Benchmark for rock-salt SnAs

Superconducting temperature
- calculated, anisotropic Eliashberg theory in PBEsol: 0.7 K
- calculated, PBEsol + spin-orbit coupling: 0.79 K
- calculated, anisotropic Eliashberg theory in r²SCAN: 1.7 K
- calculated, PBEsol + spin-orbit coupling, by McMillan's formula: 0.88 K
- calculated, isotropic Eliashberg theory in r²SCAN: 1.6 K
- calculated, r²SCAN: 1.6 K
- calculated, r²SCAN, by Allen and Dynes formula: 1.8 K
- calculated, isotropic Eliashberg theory in PBEsol: 0.7 K
- calculated, r²SCAN, by McMillan's formula: 1.8 K
- calculated, PBEsol + spin-orbit coupling, by Allen and Dynes formula: 0.89 K
- expt.: 3.5 K (NaCl structure)

Debye temperature
- calculated, r²SCAN: 267.7 K
- calculated, PET-OMat-S (machine-learned potential): 275.9 K
- calculated, PET-OMAD-S (machine-learned potential): 240.6 K
- calculated, PBE: 259 K
- calculated, PBE+D3(BJ): 277.2 K
- calculated, PET-MAD-S 1.6 (machine-learned potential): 266.7 K
- calculated, PBEsol: 265.6 K
- expt.: 235 K (calorimetric)
- expt.: 204 K (single crystal, calorimetric, T^3 term of low-temperature specific heat)

Lattice constant a
- calculated, r²SCAN: 5.751 Å
- calculated, PBE: 5.806 Å
- calculated, PBEsol: 5.716 Å
- expt.: 5.68 Å (rock-salt)
- expt.: 5.692 Å (cubic)
- expt.: 5.722 Å (powder XRD)
- expt.: 5.725 Å (rock salt)

Resistivity at 300 K
- calculated, r²SCAN: 9.37 μΩ cm
- calculated, PBEsol + spin-orbit coupling: 7.7 μΩ cm
- calculated, the Boltzmann equation for a metal (on r²SCAN's electron-phonon coupling, with PBEsol's spin-orbit correction): 9.63 μΩ cm
- calculated, PBEsol: 7.484 μΩ cm
- expt.: 50 μΩ cm (298 K)

Electron-phonon coupling
- calculated, PBEsol + spin-orbit coupling: 0.47
- calculated, linear response in PBEsol: 0.47
- calculated, linear response in r²SCAN: 0.55
- calculated, r²SCAN: 0.548
- expt.: 0.62 (by McMillan's formula, from transport and heat capacity measurements)
- expt.: 0.66 (single crystal, by McMillan's formula, inverted McMillan equation from Tc and calorimetric Debye temperature)
- expt.: 0.7 (NaCl-type (rock salt), by McMillan's formula, heat capacity with McMillan formula)